Calculated properties

Crystal & Symmetry & System & Functional & Remark & Result & measured \\
\hline
AlBN$_2$ & P$\bar{4}$m2 & neutral Al-on-B antisite defect, cell size N$_{atoms}$ = 32 & DFT-PBE & - & computed largest energy gap near the Fermi level 3.067 eV; computed highest occupied to lowest unoccupied eigenvalue gap 3.067 eV & - \\
ordered Ge$_{0.5}$Si$_{2.5}$N$_4$ & Pm & neutral vacancy on the Si sublattice (site 3 of 5), cell size N$_{atoms}$ = 28 & r2SCAN0 & doubtful: the moment doesn't fit the electron count, so bands are partly filled on this k-mesh & computed largest energy gap near the Fermi level 3.825 eV; computed highest occupied to lowest unoccupied eigenvalue gap 0.000 eV; total spin magnetic moment of the cell 3 μ_B; maximum site-projected spin moment 0.842 μ_B & - \\
ordered Ga$_{1.5}$Al$_{0.5}$O$_3$ & R3 & neutral vacancy on the Ga sublattice (site 2 of 3), cell size N$_{atoms}$ = 40 & DFT-PBE & - & computed largest energy gap near the Fermi level 3.005 eV; computed highest occupied to lowest unoccupied eigenvalue gap 0.000 eV & Ga1.5Al0.5O3 (alloy, monoclinic beta, C2/m): band gap 5.15 eV (film, XPS energy loss onset) \\
ordered MoS$_{0.25}$Se$_{1.75}$ & P3m1 & - & rev-vdW-DF2 & - & computed largest energy gap near the Fermi level 0.638 eV; computed highest occupied to lowest unoccupied eigenvalue gap 0.638 eV & - \\
2H-NbLiS$_2$ & - & neutral vacancy on the S sublattice, cell size N$_{atoms}$ = 32 & HSE06@PBE & - & computed largest energy gap near the Fermi level 0.995 eV; computed highest occupied to lowest unoccupied eigenvalue gap 0.995 eV & - \\
tritin tetranitride (Sn$_3$N$_4$) & P31c & neutral vacancy on the N sublattice (site 4 of 4), cell size N$_{atoms}$ = 28 & DFT-HSE06 & - & computed largest energy gap near the Fermi level 1.599 eV; computed highest occupied to lowest unoccupied eigenvalue gap 0.000 eV & undoped Sn3N4 (γ, spinel, Fd-3m): band gap 1.6 eV (direct, approximate) \\
ordered Ga$_{0.25}$Al$_{0.75}$P$_{0.5}$Sb$_{0.5}$ & P$\bar{4}$m2 & neutral Al-on-Ga antisite defect, cell size N$_{atoms}$ = 32 & HSE06@PBE & - & computed largest energy gap near the Fermi level 1.482 eV; computed highest occupied to lowest unoccupied eigenvalue gap 1.482 eV & - \\
Sc$_2$CaCO$_2$ & I4/mmm & neutral vacancy on the Ca sublattice, cell size N$_{atoms}$ = 30 & DFT-PBE & - & computed largest energy gap near the Fermi level 0.872 eV; computed highest occupied to lowest unoccupied eigenvalue gap 0.000 eV & - \\
Zn$_3$Mg$_3$S$_5$Se & P3m1 & neutral vacancy on the Se sublattice, cell size N$_{atoms}$ = 48 & PBE0 & - & computed largest energy gap near the Fermi level 2.891 eV; computed highest occupied to lowest unoccupied eigenvalue gap 2.891 eV & - \\
ordered Sn$_{0.25}$Ge$_{0.5}$Si$_{0.25}$O$_2$ & P2 & - & PBE+D3(BJ) & - & computed largest energy gap near the Fermi level 2.248 eV; computed highest occupied to lowest unoccupied eigenvalue gap 2.248 eV & - \\
PbCaF$_4$ & R$\bar{3}$m & -1% in-plane biaxial strain, (0001)-oriented (pseudocubic {111}) & PBE0@PBE & - & computed largest energy gap near the Fermi level 6.588 eV; computed highest occupied to lowest unoccupied eigenvalue gap 6.588 eV & - \\
Si$_2$C$_3$ & I$\bar{4}$m2 & neutral vacancy on the C sublattice (site 4 of 4), cell size N$_{atoms}$ = 50 & DFT (LDA) & - & computed largest energy gap near the Fermi level 0.784 eV; computed highest occupied to lowest unoccupied eigenvalue gap 0.784 eV & - \\